1. orthorhombic HoIrSi in No. 62: r²SCAN cell volume per atom 17.6 Å³/atom; vs lab value: volume 17.53 Å³/atom (diffraction)
2. tetragonal LaHfPt2Al in No. 119: r²SCAN cell volume per atom 21.3 Å³/atom
3. tetragonal Ti5WPd4 in No. 123: r²SCAN cell volume per atom 15.8 Å³/atom
4. Ti13Ir8Al9 in R3m: r²SCAN cell volume per atom 15.5 Å³/atom
5. tetragonal Sc4Mg in No. 139: r²SCAN cell volume per atom 24.7 Å³/atom
6. monoclinic Rb2AuF6 in No. 12: r²SCAN cell volume per atom 16.7 Å³/atom
7. cubic CuAgZnGa in No. 216: r²SCAN cell volume per atom 14.5 Å³/atom
8. monoclinic Np(PO4)Cl in No. 12: r2SCAN+U cell volume per atom 15.1 Å³/atom
9. tetragonal Au2Zn2In in No. 139: r²SCAN cell volume per atom 18.4 Å³/atom
10. Ag3Au4Zn4 in P-1: r²SCAN cell volume per atom 16.3 Å³/atom
11. Ca2Mg3Rh in R-3m: r²SCAN cell volume per atom 23.8 Å³/atom
12. orthorhombic Rh3Ir2Pt3 in No. 71: r²SCAN cell volume per atom 14.4 Å³/atom
13. monoclinic Ca2Pt2Ga3Sn in No. 8: r²SCAN cell volume per atom 19.9 Å³/atom
14. Mg4TiPt5 in P4/mmm: r²SCAN cell volume per atom 15.5 Å³/atom
15. ThOsSi3 in I4mm: r²SCAN cell volume per atom 17.9 Å³/atom
16. ZrCo6Ga6 in Immm: r²SCAN cell volume per atom 13.3 Å³/atom
17. tetragonal LiIrGe in No. 129: r²SCAN cell volume per atom 16.8 Å³/atom
18. tetragonal LaGdPd2P2O2 in No. 99: r²SCAN cell volume per atom 17.1 Å³/atom
19. orthorhombic CsPbAlSe3 in No. 63: r2SCAN+rVV10 cell volume per atom 32.7 Å³/atom
20. tetragonal MgRh2IrC in No. 123: r²SCAN cell volume per atom 13.2 Å³/atom
21. Na3Cd2NpSe6 in C2/m: r2SCAN+rVV10 cell volume per atom 24.1 Å³/atom
22. Ba2Cu3As4 in Ibam: r²SCAN cell volume per atom 22.2 Å³/atom
23. triclinic C22H28Cl6O2Sn2 in No. 2: r2SCAN+rVV10 cell volume per atom 11.0 Å³/atom
24. hexagonal SrCo2Si in No. 194: r²SCAN cell volume per atom 19.4 Å³/atom